Calculated properties

When Sr5Bi3O (space group I4/mcm) is calculated with r2SCAN+rVV10, the formation energy from the elements is -1.56 eV/atom.
We ran r2SCAN+rVV10 on Bi7RuO8(NO3)8 (space group Cm) and found that its formation energy from the elements is -0.73 eV/atom.
We ran optB86b-vdW on Li6Nb5WOF35 (space group P1) and found that its formation energy from the elements is -3.15 eV/atom.
We ran r2SCAN+rVV10 on CaLa2Te4 (space group R-3m) and found that its formation energy from the elements is -1.78 eV/atom.
We ran HSE06+D3 on Cs3LiAg2TeS2 (space group P2_1/m) and found that its formation energy from the elements is -0.97 eV/atom.
When CsPr5Ru9Ir3Si10Sb2 (space group Pmm2) is calculated with DFT (r2SCAN), the formation energy from the elements is -0.88 eV/atom.
We ran DFT (r2SCAN) on Hf2ZrN (space group P6_3/mmc) and found that its formation energy from the elements is -0.96 eV/atom.
When LiCa2ICl4 (space group P-1) is calculated with r2SCAN+rVV10, the formation energy from the elements is -2.40 eV/atom.
When Ta7Ni18Pd3 (space group P2_1/m) is calculated with DFT (r2SCAN), the formation energy from the elements is -0.32 eV/atom.
We ran DFT (r2SCAN) on Nd3CuSiS7 (space group P6_3) and found that its formation energy from the elements is -1.81 eV/atom.
We ran r2SCAN+rVV10 on K2Pb2Te3 (space group C2/c) and found that its formation energy from the elements is -0.78 eV/atom.
Experiment gives Mg2TiO4 (alloy, Fd-3m) a formation enthalpy of -2163 kJ/mol (298 K, quoted from thermochemical tables). We ran DFT (r2SCAN) on tetragonal Mg2TiO4 and found that its formation energy from the elements is -3.18 eV/atom.
When AcNi2As2 (space group Pnma) is calculated with DFT (PBEsol), the formation energy from the elements is -0.84 eV/atom.
When LiY4Si3 (space group I4/mcm) is calculated with DFT (r2SCAN), the formation energy from the elements is -0.74 eV/atom.
When NbTe2I2 (space group P-1) is calculated with r2SCAN+rVV10, the formation energy from the elements is -0.47 eV/atom.
When ThPt5Al (space group P4/mmm) is calculated with DFT (r2SCAN), the formation energy from the elements is -1.01 eV/atom.